Computed values

* aurivilliusite (Hg2OI), under uniaxial strain of +1.6% in the [100] direction: PBE+D3(BJ) lattice constant a 18.21 Å, lattice constant b 6.967 Å, lattice constant c 6.629 Å, density 8.782 g/cm³, mean distance to the nearest neighbour 2.389 Å, shortest distance from O to its first shell of neighbours 2.135 Å; vs measured: Hg2OI (C2/c): a = 17.603, b = 6.981, c = 6.701 Å (crystal structure determination, on the paper's own axes)